With r²SCAN+rVV10, we obtain for Li2KRbCl4 [I-4, tetragonal] a volume of 25.3 Å³/atom.

With DFT (PBE), we obtain for AgMnF4 [R-3] a volume of 15.6 Å³/atom.

With DFT (r2SCAN), we obtain for Ba3Sb [I4/mmm, tetragonal] a volume of 50.0 Å³/atom.

Calculations on CuCs2Sb [C2/m, monoclinic] with DFT (r2SCAN) yield a volume of 42.1 Å³/atom.

With DFT (r2SCAN), we obtain for RbFeS2 [C2/c] a volume of 27.1 Å³/atom.

With r²SCAN+U+rVV10, we obtain for CrMnI4 [P21212, orthorhombic] a volume of 33.7 Å³/atom.

With r²SCAN+rVV10, we obtain for Cr2Mn2Ge2N [I-4m2] a volume of 14.1 Å³/atom.

With DFT (r2SCAN), we obtain for AuBaF5 [Cmme, orthorhombic] a volume of 16.9 Å³/atom.

Calculations on Al2CuMn [I4/mmm, tetragonal] with DFT (r2SCAN) yield a volume of 13.4 Å³/atom.

With DFT (r2SCAN), we obtain for SnCdCa2S4 [Pmm2, orthorhombic] a volume of 22.9 Å³/atom.

Calculations on Cs2Se [Fm-3m, cubic] with hybrid DFT (HSE06) yield a volume of 50.2 Å³/atom.

With DFT (r2SCAN), we obtain for AcSCl [Pca21, orthorhombic] a volume of 31.1 Å³/atom.

With PBE+D3, we obtain for H2SCl2O4 [Cm, monoclinic] a volume of 15.3 Å³/atom.

Calculations on B1 KI with DFT (PBE) yield a volume of 46.3 Å³/atom. Experiment gives it a volume of 44.09 Å³/atom (diffraction).

With DFT (r2SCAN), we obtain for RhNb [P2/m, monoclinic] a volume of 15.7 Å³/atom. Measurements on RhNb (P4/mmm) find a volume of 15.38 Å³/atom (diffraction).

With r²SCAN+rVV10, we obtain for Tl2NiPdCl6 [Fm-3m] a volume of 22.8 Å³/atom.